First-principles data

With rigid-ion Morse (force field), we obtain for Ca2Zn3O5 [#160] a cell volume per atom of 14.2 Å³/atom. Calculations on MoSi2-type Hf2Cu [I4/mmm] with r2SCAN meta-GGA yield a cell volume per atom of 18.4 Å³/atom. Measurements on Hf2Cu (I4/mmm) find a volume of 18.64 Å³/atom (diffraction).